## C<sub>5</sub>H<sub>5</sub>ClIN (space group No. 11), -2.25% [001] uniaxial strain, lateral dimensions fixed
GW (G0W0@r2SCAN) results
theoretical lowest direct bandgap: 4.711 eV

## C<sub>13</sub>H<sub>17</sub>Cl<sub>2</sub>N<sub>5</sub>O<sub>2</sub>Pt (space group No. 2)
HSE06+D3(BJ) results
theoretical lowest direct bandgap: 2.592 eV

## C<sub>6</sub>H<sub>6</sub>Br<sub>2</sub>N<sub>2</sub>O (space group No. 2)
HSE06+D3 results
theoretical lowest direct bandgap: 4.017 eV

## Cd<sub>2</sub>Ga<sub>2</sub>O<sub>5</sub> (space group No. 160), +1.8% [0001]/[11-20] shear strain
DFT-HSE06 results
theoretical lowest direct bandgap: 1.350 eV

## C<sub>8</sub>H<sub>8</sub>N<sub>2</sub>O<sub>2</sub> (space group No. 15)
HSE06+D3(BJ) results
theoretical lowest direct bandgap: 3.738 eV

## ZnInGaO4 (space group Imma)
DFT-r2SCAN results
theoretical lowest direct bandgap: 2.258 eV
observed: ZnInGaO4 (R-3m): band gap = 3.27 eV (powder, optical gap)

## SrPdS<sub>2</sub>O (space group No. 63)
HISS+SOC results
remark: doubtful: it relaxed to a cell whose proportions differ from the given one's by over 8%
theoretical lowest direct bandgap: 1.061 eV

## ordered Mg<sub>0.8</sub>Zn<sub>0.2</sub>S<sub>0.2</sub>Se<sub>0.8</sub> (space group No. 1)
GLLB-SC results
theoretical lowest direct bandgap: 4.582 eV

## Mg<sub>2</sub>SnSe<sub>4</sub> (space group No. 121)
DD-PBE0 results
theoretical lowest direct bandgap: 2.925 eV

## zinc monosulfide (ZnS) (space group No. 156), at 4 GPa
r2SCAN0 results
theoretical lowest direct bandgap: 4.541 eV
observed: ZnS (zincblende, F-43m) at ambient pressure: band gap = 3.8 eV (direct)

## beta-krypton(II) fluoride (space group No. 136)
r2SCAN+D3(BJ) results
theoretical lowest direct bandgap: 3.594 eV

## beta-cristobalite SiO2 (space group I-42d), +2.25% shear strain between [100] and [001]
revPBE0 results
theoretical lowest direct bandgap: 8.438 eV
E<sub>strain</sub>: 0.610 meV/atom
shear component of the stress tensor: 0.706 GPa
observed: unstrained SiO2 (P42/mnm): optical gap = 8.75 eV (single crystal, 290 K, optical absorption threshold)

## Bi2S2Te (space group R3m)
DD-r2SCANH results
theoretical lowest direct bandgap: 0.917 eV

## Sn<sub>2</sub>HfPbO<sub>6</sub> (space group No. 146)
rev-vdW-DF2 results
theoretical lowest direct bandgap: 1.116 eV

## ordered Sn<sub>0.5</sub>Ge<sub>0.25</sub>Si<sub>0.25</sub>O<sub>2</sub> (space group No. 82), lattice fixed to that of Ti<sub>2</sub>GeSiO<sub>8</sub>
DFT-PBEsol results
theoretical lowest direct bandgap: 2.813 eV

## C<sub>3</sub>H<sub>7</sub>NO<sub>2</sub> (space group No. 2)
r2SCAN+D3(BJ) results
theoretical lowest direct bandgap: 6.410 eV